We ran HSE06 on a two-dimensional (2D) nanosheet of tin monoxide in Pmn21, No. 31 (layer number N = 1) and found that its ionization potential (IP) is 5.9 eV. Measurements on SnO (P4/nmm) find an ionisation energy of 4.65 eV (film, p-type, measured in air, photoelectron spectroscopy in air). We ran PBEsol on the (010) surface of TiCrH in Amm2, No. 38 (6.4 Å thick layer) (remark: doubtful) and found that its density of states N(E) averaged over approximately EF ± 0.2 eV is 0.999 states/eV per atom. We ran WC on cadmium sulfide in P63/mmc, No. 194 and found that its calculated bandgap energy is 0.4 eV. When CdS (wurtzite, P63mc) is measured, the band gap is 2.42 eV (at Γ). We ran LDA on InGaSeTe in P3m1, No. 156 (remark: doubtful: it includes the strain energy of another functional's geometry) and found that its ΔHf is -0.4 eV/atom. When the (110) surface of ZrGeTe4 in Cmc21, No. 36 (7.7 Å thick layer) is calculated with PBE, the calculated minimum vertical band gap is 0.433 eV. When Ga3AlO6 in Cm, No. 8 is calculated with WC, the calculated largest energy gap near the Fermi level is 2.346 eV and the calculated E_gap (HOMO-LUMO) is 2.346 eV. Experiment gives Al0.5Ga1.5O3 (alloy, monoclinic beta, C2/m) a band gap of 5.15 eV (film, XPS energy loss onset). We ran PET-OMAD-S (machine-learned potential) on A15 niobium-germanium and found that its maximum zone-centre phonon frequency ω_max of the modelled cell is 223.6 cm^-1. When a neutral Mg monovacancy in magnesium aluminate in Imma, No. 74 (supercell of 28 atoms) is calculated with PBE (remark: doubtful), the net spin magnetic moment per cell is 2 Bohr magnetons. We ran revPBE+D3(BJ) on the (11-20) surface of In3P2As in P3m1, No. 156 (8.3 Å thick layer) and found that its calculated bandgap energy is 1.3 eV. We ran PBEsol on rocksalt zirconium nitride in Fm-3m, No. 225 (remark: doubtful: it includes the strain energy of another functional's geometry) and found that its ΔHf is -2.0 eV/atom. Experiment gives it a formation enthalpy of -365.3 kJ/mol (298 K, NIST-JANAF thermochemical tables). When the (100) surface of ScNi2Si2 in I4/mmm, No. 139 (5.7 Å thick layer) is calculated with PBE, the calculated bandgap energy is 0.0 eV. We ran PBE on the (100) surface of Au2Cu5 in C2/m, No. 12 (8.7 Å thick layer) (remark: doubtful: it includes the strain energy of another functional's geometry) and found that its E_surf is 1.4 J m-2. When Lu4Se3S in Pm-3m, No. 221 is calculated with PET-OMAD-S (machine-learned potential), the bulk modulus is 86 GPa. When Ti substituting for Y in YSc2N3 in Pmmm, No. 47 (1 out of 4) is calculated with PBEsol, the substitution energy is -0.7 eV. When W substituting for Ta (site 1 of 2) in Ta4NbC5 in R-3m, No. 166 (25% W doping) is calculated with PBEsol, the density of states N(E) averaged over approximately EF ± 0.4 eV is 0.360 states/eV per atom. When neutral H at an interstitial site in W2S3Se in P3m1, No. 156 (supercell of 24 atoms) is calculated with TPSS, the calculated largest energy gap near the Fermi level is 0.508 eV and the calculated E_gap (HOMO-LUMO) is 0.000 eV. When a two-dimensional (2D) nanosheet of W2MoS5Se in Cm, No. 8 (layer number N = 1) is calculated with PBE (remark: doubtful), the EA is 4.0 eV. When NbSiC2 in R3m is calculated with PET-OMat-S (machine-learned potential), the volume is 12 A^3/atom. When K4MgNi3F12 in Im-3m is calculated with PET-OMat-S+D3(BJ) (machine-learned potential) (remark: not the ground state), the volume is 13 A^3/atom. When a sheet of 2H-SnS2 in P-3m1 (1 layer) is calculated with r2SCAN+D3(BJ), the ionization potential (IP) is 7.1 eV. As measured, SnS2 (P-3m1) has an ionisation energy of 6.44 eV (single crystal, 300 K, slight surface contamination, possible band bending, XPS). We ran r2SCAN on PtAg2Au3 in P4mm, No. 99 and found that its density of states N(E) averaged over approximately EF ± 0.4 eV is 0.325 states/eV per atom. When a two-dimensional (2D) nanosheet of chromium silicon telluride in R-3, No. 148 (layer number N = 1) is calculated with LDA, the ionization potential (IP) is 5.2 eV. When the (110) surface of osbornite (titanium nitride) (6.0 Å thick layer) is calculated with LDA, the density of states N(E) averaged over approximately EF ± 0.2 eV is 0.514 states/eV per atom. We ran r2SCAN on TaNbGa6 in P4/mmm, No. 123 and found that its density of states N(E) averaged over approximately EF ± 0.4 eV is 0.175 states/eV per atom. We ran PBEsol+D3(BJ) on CsRbSnI6 in F-43m, No. 216 and found that its bulk modulus is 24 GPa. We ran r2SCAN on the (010) surface of Pd2GeSi in Pmc21, No. 26 (6.3 Å thick layer) and found that its vacuum work function is 4.3 eV. We ran PBEsol on the (100) surface of Pd5Cu2 in C2/m, No. 12 (5.5 Å thick layer) (remark: doubtful: it includes the strain energy of another functional's geometry) and found that its E_surf is 1.9 J m-2. When a neutral Mo monovacancy in HfMoN2 in P-6m2, No. 187 (supercell of 32 atoms) is calculated with LDA, the density of states N(E) averaged over approximately EF ± 0.4 eV is 0.448 states/eV per atom. We ran r2SCAN on TiNb3Li4 in R-3m (under -1% of biaxial strain in the (111) plane) and found that its density of states N(E) averaged over approximately EF ± 0.4 eV is 0.573 states/eV per atom. We ran PBEsol on the (0001) surface of Pt2Sn3 in P63/mmc, No. 194 (19.5 Å thick layer) and found that its vacuum work function is 4.0 eV. We ran PBEsol on a neutral Ni monovacancy (site 2 of 4) in Ni4GeSi in Pmn21, No. 31 (supercell of 24 atoms) and found that its mean radial shift ⟨Δr⟩ of the defect's first neighbours (negative if inward) is -0.019 Å and its largest host-atom relaxation distance is 0.113 Å. We ran PBE on the (11-20) surface of MgZnSSe in P3m1, No. 156 (8.1 Å thick layer) and found that its mean NN distance is 2.385 Å, its film thickness (nucleus to nucleus) is 6.752 Å and its minimum interatomic distance is 2.290 Å.